r²SCAN gives SrMgO4 (C2) a theoretical bandgap energy of 3.5 eV.
r²SCAN gives Ca4SOF4 (C2/m) an average volume per atom of 16 Å3/atom.
GGA-PBEsol predicts that Hg5S2Se2Te (R3m) has a formation energy per atom of -0.2 eV/atom.
PET-MAD-S 1.6+D3(BJ) (machine-learned potential) gives Bi3 In1 S6 (R3m) (biaxial ε_∥ = +1.5%, (0001) plane) an energy difference ΔE with respect to the unstrained lattice of 3.518 meV/atom and an average in-plane stress (σ_xx + σ_yy)/2 (tensile > 0) of 1.497 GPa.
GGA-PBEsol gives IrAgTe4 (P2/m) (at 1 GPa) an average volume per atom of 25 Å3/atom.
mBEEF predicts that Al4 Ca1 Zn1 (F4̄3m) (at the lattice parameters of CaMgAl₄) has a theoretical bandgap energy of 0.0 eV.
GGA-PBEsol predicts that Lu2Al2GaN5 (R-3m) (-2.4% uniaxial strain along [1-100]) has a frequency of the lowest Γ-point optical mode (negative values denote imaginary frequencies) of 58.67 cm^-1, an orientationally averaged electronic relative permittivity ε_r,∞ of 8.046 and a directionally averaged long-wavelength refractive index of 2.837.
HISS gives Pt2 Rh1 Sc1 (P4/mmm) (-1% [100] uniaxial strain) a frequency of the lowest Γ-point optical mode (negative values denote imaginary frequencies) of 126.0 cm^-1.
optB86b-vdW predicts that TaMo3CN3 (P3m1) (remark: doubtful: it includes the strain energy of another functional's geometry) has a formation energy per atom of -0.3 eV/atom.
r²SCAN predicts that In1 Mg1 Pt2 (I4/mmm) (biaxial ε_∥ = +3%, (001) plane) has an a-axis lattice constant of 4.308 Å, a c-axis length of 7.222 Å, a volumetric mass density of 13.11 g/cm³, a mean NN distance of 2.811 Å, a minimum distance from Mg to its nearest neighbors of 2.811 Å and a maximum first-shell bond length around magnesium of 3.046 Å.
r²SCAN predicts that Al1 In3 P3 Sb1 (Cm) has a formation energy per atom of -0.4 eV/atom.
GGA-PBEsol predicts that Ti1 V3 (P4/nmm) (remark: doubtful) has an ab-plane electron-phonon resistivity at 300 K of 52.49 micro-ohm cm, a phonon contribution to the c-axis resistivity at 300 K of 139.9 micro-ohm cm, an electron-phonon coupling strength λ of 1.972 and a mean free path l_e of conduction electrons at 300 K of 0.963 nm.
r²SCAN gives Cu2 Pt1 Zn3 Zr3 (P6̄2m) (remark: doubtful: it relaxed to a cell whose proportions differ from the given one's by over 8%) a bulk modulus B of 137 GPa.
MS-B86bl predicts that Li1 Lu1 Zn1 (P6̄2m) has an average volume per atom of 20 Å3/atom.
GGA-PBEsol predicts that Al3 Nb1 Pd2 (P4/mmm) has an in-plane ρ_0 × λ (⊥ c) of 14.77 10⁻¹⁶ Ω m², a ρ × λ parallel to the c axis of 12.31 10⁻¹⁶ Ω m², a Poisson's ratio (Voigt–Reuss–Hill average) of 0.339, a v_L (polycrystal) of 5.824 km/s, an aggregate shear-wave velocity V_S of 2.875 km/s and a Debye temperature Θ_D from the average sound velocity of 391.0 K.
GGA-PBEsol predicts that Ba2TiNbO6 (Fm-3m) (at 4 GPa) has a density of states within about 0.2 eV of the Fermi energy of 0.201 states/eV per atom.
PET-OMat-S (machine-learned potential) predicts that CuPdAs (F-43m) (remark: without LO-TO splitting) has a highest phonon wavenumber at q = 0 (without LO–TO splitting) of 193 cm^-1.
r²SCAN gives Ag2 Ga2 Y1 (I4/mmm) a density of states within about 0.2 eV of the Fermi energy of 0.477 states/eV per atom.
GGA-PBEsol predicts that Ag1 K1 Rb1 Sb1 (Ama2) has an average volume per atom of 35 Å3/atom.
HISS gives Ga1 Ni1 (Cmcm) (remark: without LO-TO splitting) a highest phonon wavenumber at q = 0 (without LO–TO splitting) of 266 cm^-1.
When Pd2Si (P-62m) is measured, the volume is 13.94 Å³/atom (diffraction). MS1 predicts that palladosilicide (Pd₂Si) has an average volume per atom of 14 Å3/atom.
HSE06 predicts that Se1 Ti2 (P6₃/mmc) has a theoretical bandgap energy of 0.0 eV.
r2SCAN+D3(BJ)-ATM predicts that Au1 In1 Pd2 (I4/mmm) has a formation energy per atom of -0.5 eV/atom.
r2SCAN+rVV10 predicts that ZrTaSnS6 (P3m1) has a density of states within about 0.2 eV of the Fermi energy of 0.276 states/eV per atom.